Calculated properties

PBE predicts that SiC (Pmma, orthorhombic) has an E_form of 0.50 eV per atom. In experiments on SiC (phase not stated), the formation enthalpy is -65.3 kJ/mol (298 K). PBEsol gives PdNiSi2 (P21/m) an E_form of -0.59 eV per atom. PBE predicts that a two-dimensional crystal of SnHfS₂Se₂ (+1.5% biaxial strain in its plane) has a near-Fermi-level density of states (DOS, window half-width ≈ 0.2 eV) of 0.142 states/eV per atom, a strain-induced change in total energy of 3.972 meV/atom and an average in-plane stress σ2D (+ tensile, − compressive) of 1.011 N/m. PBE predicts that WTi3Si4 (Pm) (at 7.5 GPa) has a maximum distance from Ti to its first-shell neighbors of 2.703 Å and a change in cell volume of -4.079 %. PET-OMat-S (machine-learned potential) gives Ba2PbWO6 (I4/m) a lowest zone-centre optic mode frequency (negative when imaginary) of -58.76 cm^-1. LDA gives tetragonal CsO2 (I4/mmm) (+1% biaxial strain in the (001) plane) (remark: without LO-TO splitting) a highest optical phonon frequency at Γ of 1205 cm^-1. Measurements on unstrained CsO2 (I4/mmm) find a highest zone-centre phonon of 1137 cm⁻¹ (300 K, Raman). r2SCAN predicts that BaScVO4 (Cmcm) has a highest spin magnetic moment among all atomic sites of 1.650 μ_B. PBEsol predicts that MgSiNSb (P3m1) (+1% uniaxial strain along [0001]) has a strain-induced change in total energy of 0.626 meV/atom and an axial stress under uniaxial loading (tensile positive) of 0.997 GPa. PBE predicts that TaCu (Pm-3m) has a mass density of 13.35 g cm⁻³, a ⟨dNN⟩ of 2.703 Å, a unit cell dimension a of 3.121 Å and a shortest Cu–X distance (X any atom) of 2.703 Å. PBE predicts that LiNbO3 (R-3) (on the lattice of LiAsO3) has a conduction-band effective mass of 1.40 m₀. LDA gives ordered Hf₀.₅Zr₀.₅O₂ (I4₁/a, tetragonal) a ΔE relative to I4̄m2 of -48.28 meV/atom. PBE+U predicts that NiCoK₂F₆ (Fm3̄m, cubic) has a volume per atom of 13.7 Å³/atom.